Simulation summary

At the GGA-PBE level, trigonal ZnSiSb2 (P3m1, trigonal) shows a formation enthalpy of 0.11 eV per atom.
At the SCAN level, WMoTe4 (P21/m) (remark: doubtful: it includes the strain energy of another functional's geometry) shows a formation enthalpy of -0.14 eV per atom.
According to rev-vdW-DF2, an isolated sheet of monoclinic HfSn2SSe5 (Cm, monoclinic) (1 layer thick) has a formation enthalpy of -0.61 eV per atom.
According to HSE03, the (11-20) facet of rhombohedral Ga4AlP5 (gallium aluminum phosphide) (R3m, rhombohedral) (7.7 Å slab) has a calculated smallest valence-to-conduction band gap at the same k-point of 2.158 eV.
According to PET-OMat-S (machine-learned potential), the (100) facet of D022 TaAl3 (3.9 Å slab) has a surface formation energy of 1.85 J/m².
Experimentally, bulk YNbO4 (monoclinic fergusonite, C2/c) has a band gap of 4.55 eV (powder, UV-vis diffuse reflectance). According to GGA-PBEsol, the (100) facet of monoclinic YNbO4 (yttrium niobium oxide) (P21, monoclinic) (5.1 Å slab) has a calculated bandgap energy of 2.72 eV.
At the HSE06@PBE level, a sheet of Pt4Se3STe4 (remark: doubtful) shows an ionization potential of 5.95 eV.
According to GGA-PBEsol, the (110) surface of PdIn (Pm-3m) (9.2 Å film) has a N(E) within ~0.2 eV of E_F of 0.391 states/eV per atom.